Within MACE-MPA-0 (machine-learned potential), AlBiO6Sc2 (space group R3) is found to have a volume per atom of 12 Å^3/atom.
Within DFT (PBE), SnF2 (space group P41212) (started as P41212) is found to have a volume per atom of 19 Å^3/atom. Experimentally, SnF2 (P212121) has a volume of 18.11 Å³/atom (diffraction).
rock-salt CdTe (space group Fm-3m) was studied in rev-vdW-DF2, where its volume per atom equals 29 Å^3/atom. In the lab, CdTe (F-43m) shows a volume of 34.01 Å³/atom (diffraction).
gamma-GaSe (-2% biaxial strain in the (0001) plane) was studied in optB88-vdW, where its volume per atom equals 25 Å^3/atom. As measured, unstrained GaSe (P63/mmc) has a volume of 24.13 Å³/atom (diffraction).
Within PET-OMat-S (machine-learned potential), HfB2 (space group P6/mmm) (at 16 GPa) is found to have a volume per atom of 9 Å^3/atom. In experiments on HfB2 (P6/mmm) at ambient pressure, the volume is 9.90 Å³/atom (diffraction).
Within DFT (PBEsol), Ba2O6PbTi (space group P4mm) is found to have a volume per atom of 14 Å^3/atom.
Ge2SSe3 (space group C2) was studied in SevenNet-0 (machine-learned potential), where its volume per atom equals 28 Å^3/atom.
O2Ti (space group P6_222) (at 6 GPa) was studied in DFT (PBE), where its volume per atom equals 19 Å^3/atom. In experiments on O2Ti (P42/mnm) at ambient pressure, the volume is 10.39 Å³/atom (diffraction).
Within rigid-ion Morse (force field), Al2O6SrTi (space group I-42m) (remark: doubtful: it relaxed to a cell whose proportions differ from the given one's by over 8%) is found to have a volume per atom of 11 Å^3/atom.
GePb3Sn2 (space group Imm2) was studied in DFT (PBEsol), where its volume per atom equals 36 Å^3/atom.
Within PET-OMat-S (machine-learned potential), smithsonite (CO3Zn) (space group R-3c) (-1% biaxial strain in the (10-10) plane) is found to have a volume per atom of 10 Å^3/atom. When unstrained CO3Zn (R-3c) is measured, the volume is 9.39 Å³/atom (diffraction).
rock-salt TaC (space group Fm-3m) was studied in DFT (PBEsol), where its volume per atom equals 11 Å^3/atom. As measured, TaC (Fm-3m) has a volume of 11.04 Å³/atom (diffraction).